Within rev-vdW-DF2, GeGa2Te4 (R3m, No. 160) (remark: doubtful: it includes the strain energy of another functional's geometry) is found to have a formation energy of -0.17 eV/atom.
Ni3Fe (I4/mmm, No. 139) was studied in PET-OMat-S (machine-learned potential), where its volume equals 11.0 Å³/atom. In the lab, Ni3Fe (Pm-3m) shows a volume of 11.14 Å³/atom (diffraction).
Within PBE, a two-dimensional structure of NiO (nickelous oxide) (uniaxial strain of +1.6% in the sheet plane, transverse to the shortest primitive vector) is found to have a work function of 4.93 eV.
TiVO4 (I-4m2, No. 119) (+0.5% uniaxial deformation along [001]) was studied in PBE, where its calculated band gap equals 0.00 eV.